Calculated properties

As measured, bulk Zn2NBr (Pna21) has a band gap of 3.28 eV.
Task: estimate the HISS+SOC result for the (100) surface of Zn2NBr (Pna2_1) (film thickness 9.3 Å).
Answer: calculated energy band gap 3.43 eV

Q: What does r2SCAN meta-GGA give for Hf substituting for Nb in palmierite-type Ba3Nb2O8 (R-3m) (1 in 4)?
A: The M_tot per cell is 1 Bohr magnetons and the maximum spin magnetic moment on a single atom is 0.250 Bohr magnetons.

Task: estimate the MACE-MPA-0+D3(BJ) (machine-learned potential) result for ZnCd3S2Te2 (P3m1).
Answer: G_Hill 13.15 GPa, Young's modulus E in the Hill approximation 36.11 GPa, c11 63.96 GPa, c12 38.92 GPa, c13 33.99 GPa and c33 84.49 GPa

Q: What does r2SCAN meta-GGA give for MoGaO3 (C2/c) (remark: not the ground state)?
A: The mean atomic volume is 12.9 Å³ per atom.